Q: What does r2SCAN+D4 give for neodymium boride (NdB) [Cmcm, #63] (remark: 4f levels left out)?
A: The calculated band gap is 0.00 eV.

Task: estimate the HSE06 with spin-orbit coupling result for SbSiTe3 [R-3].
Answer: calculated band gap 0.66 eV
Measurements on it find a band gap of 0.6 eV (powder, optical absorption edge).

Q: What does r2SCAN give for β-trilithium arsenate?
A: The calculated band gap is 5.14 eV.

Q: What does r2SCAN give for intermetallic Nb3Au2 [I4/mmm, #139]?
A: The calculated band gap is 0.00 eV.

Task: estimate the r2SCAN+rVV10 result for CuPt-ordered In0.5Ga0.5P.
Answer: calculated band gap 1.11 eV
Experiment gives it a band gap of 1.8 eV (CuPt-ordered, 298 K, approximate, spontaneously ordered sample).

Q: What does r2SCANh give for lanthanum bismuth oxide (La3BiO7) [Cmcm, #63]?
A: The calculated band gap is 2.71 eV.

Q: What does HSEsol give for Cs12Pb11ZnBr24Cl12 [P1]?
A: The calculated band gap is 3.78 eV.

Q: What does HSE06 give for LiTa3O8 [P21/c]?
A: The calculated band gap is 5.26 eV.

Task: estimate the r2SCAN result for lead platinum selenide (PbPtSe) [P2_13, #198].
Answer: calculated band gap 0.00 eV

Task: estimate the evGW0 result for ordered ZnSe0.8S0.2 [I-4m2, #119].
Answer: calculated band gap 3.01 eV
Experimentally, ZnSe0.8S0.2 (P63mc) has a band gap of 2.84 eV (nanostructure, UV-vis absorption edge).

Task: estimate the an optimally tuned hybrid result for K2NiF4-type C2S.
Answer: calculated band gap 7.37 eV

Q: What does HSE06 give for strontium magnesium iridium oxide (Sr3MgIrO6) [R-3c, #167]?
A: The calculated band gap is 1.37 eV.

Q: What does HSE06 give for neodymium holmium zirconium oxide (NdHoZr2O7) [Imma, #74] (remark: 4f levels left out)?
A: The calculated band gap is 4.65 eV.

Task: estimate the r2SCAN result for potassium copper antimonide (K5CuSb2) [R-3m, #166].
Answer: calculated band gap 1.29 eV

Q: What does r2SCAN give for RhSn3 [Cmce]?
A: The calculated band gap is 0.00 eV.

Q: What does G0W0 with spin-orbit coupling give for cesium zinc phosphide (CsZnP) [P4/nmm, #129]?
A: The calculated band gap is 0.97 eV.

Task: estimate the G0W0 with spin-orbit coupling result for cadmium beryllium telluride (CdBe4Te5) [I-4m2, #119].
Answer: calculated band gap 2.67 eV

Q: What does r2SCAN give for barium beryllium nitride (Ba2BeN2) [C2/m, #12]?
A: The calculated band gap is 1.19 eV.

Task: estimate the r2SCAN result for YBiO3 [R3c].
Answer: calculated band gap 3.59 eV
In experiments on YBiO3 (defective fluorite-type cubic, Fm-3m), the smallest direct gap is 3.6 eV (film, spectroscopic ellipsometry and optical transmission).

Task: estimate the r2SCAN result for barium bismuth oxide (BaBi2O6) [P-31m, #162].
Answer: calculated band gap 1.90 eV
As measured, it has a band gap of 2.6 eV (powder, 295 K, diffuse reflectance).

Task: estimate the DD-RSH-CAM with spin-orbit coupling result for Cd2GeS4 [I-42m].
Answer: calculated band gap 3.72 eV

Task: estimate the HSE06 result for scandium tin telluride (Sc2SnTe4) [R-3m, #166].
Answer: calculated band gap 0.91 eV

Task: estimate the HSE06 result for ordered AgInTe0.5Se1.5 [C2, #5].
Answer: calculated band gap 0.92 eV

Task: estimate the r2SCAN result for anti-Ruddlesden-Popper Na4OI2.
Answer: calculated band gap 3.01 eV